DFT results

We ran r²SCAN+rVV10 on ordered MgSnAs0.5P1.5 [C2] and found that its shear elastic modulus is 28 GPa and its modulus of elasticity is 73 GPa.
We ran evGW0 on K2PbO3 [Cmc21] and found that its calculated Eg is 3.79 eV.
When Cu2SeSiTe2 [Cmc2_1] is calculated with HSE06 with spin-orbit coupling where it matters, at 300 K, the HSE06 hole DOS mass is 0.94 m0.
We ran r²SCAN on the (111) surface plane of BiFePd6 [Fm-3m] and found that its O adsorption energy (r2SCAN) is 0.25 eV, its *CO adsorption energy ΔE from r2SCAN is -1.58 eV and its atomic oxygen adsorption energy minus CO adsorption energy from the r²SCAN meta-GGA is 1.834 eV.
When HfPbS3 [Pnma] is calculated with HSE06, the calculated lowest direct bandgap is 2.03 eV.
When the (20-21) surface of γ-MoC [P-6m2] is calculated with r²SCAN, the surface energy γ is 3.41 J m-2.
When Ba3Bi2O9Ru [P-3c1] is calculated with HSE06, the calculated Eg is 0.00 eV.
When the (110) surface plane of aluminium antimonide (AlSb) is calculated with HSE06, as a correction to r²SCAN+rVV10, the ionization energy (HSE06) is 5.21 eV and the electron affinity (EA) from the HSE06 hybrid functional is 3.45 eV. In experiments on the (110) surface of AlSb (F-43m), the ionisation energy is 5.22 eV ((110) face) and the electron affinity is 3.65 eV (single crystal, (110) face, photoelectric threshold minus gap).
When Ca3Hf2O7 [Ccce] is calculated with HSE06, the calculated Eg is 5.58 eV.
When BS2Tl [R-3m] is calculated with r²SCAN, averaged at 300 K, over all directions, the average hole effective mass is 2.44 m0.
We ran r²SCAN on Mn9Co8CuAl18 [C2/m] and found that its ΔEf is -0.39 eV per atom.
We ran r²SCAN on B2CeIr3 [P6/mmm] and found that its calculated Eg is 0.00 eV. Experiment gives B2CeIr3 (phase not stated) a band gap of 0 eV (a metal, no gap).
When Cu8Ge [I4/mmm] is calculated with r²SCAN+rVV10, the ΔEf is 0.00 eV per atom.
We ran HSE06 on BaSrO2 [R-3m] and found that its calculated Eg is 3.98 eV.
We ran PBEsol against the same mixture relaxed again on ordered Zr0.75Ti0.25N [R-3m] (compare: mixture) and found that its energy above the competing phase assemblage at the GGA-PBEsol level is 37 meV atom⁻¹.
We ran r²SCAN+U on potassium peroxychromate (K3Cr(O2)4) [I-42m] and found that its ΔEf is -1.30 eV per atom.